Computed values

formula & space group & system & theory & remark & volume per atom [Å^3/atom] & observed \\
\hline
tetragonal CuSr$_{2}$Cl$_{4}$I$_{2}$ & No. 139 & at p = 3 GPa & DFT (r2SCAN) & doubtful & 29.1 & - \\
rhombohedral Hg$_{3}$Mg$_{3}$BeS$_{7}$ & No. 160 & ε$_{biax}$ = +0.5% in the (0001) plane & DFT-LDA & - & 22.1 & - \\
monoclinic SnGe$_{2}$Si$_{3}$N$_{8}$ & No. 6 & -2% uniaxial deformation along [100] & SevenNet-0 (machine-learned potential) & - & 12.2 & - \\
cubic CdCu & No. 221 & ε$_{biax}$ = +1.5% in the (001) plane & PET-OMat-S (machine-learned potential) & - & 16.4 & - \\
monoclinic SnGe$_{7}$Si$_{4}$ & No. 8 & - & GFN1-xTB (tight binding) & - & 24.1 & - \\
Mg3Au & P63/mmc & -0.8% biaxial strain in the (0001) plane & SevenNet-l3i5 (machine-learned potential) & - & 20.3 & unstrained Mg3Au (P63/mmc): volume = 19.72 Å³/atom (diffraction) \\
orthorhombic PtCoFe$_{2}$ & No. 63 & - & EAM (force field) & - & 11.6 & - \\
monoclinic VInSe$_{4}$ & No. 14 & non-spin-polarized & DFT (PBEsol) & - & 20.9 & - \\